Simulation summary

Measurements on RhSn (P213) at ambient pressure find a volume of 16.92 Å³/atom (diffraction).
Q: What does PET-OMAD-S (machine-learned potential) give for B20 RhSn (at a pressure of 3 GPa)?
A: The average volume per atom is 16.5 Å³/atom.

Q: What does r2SCAN+rVV10 give for Mg2Pt5P2 [P4/mmm]?
A: The average volume per atom is 15.3 Å³/atom.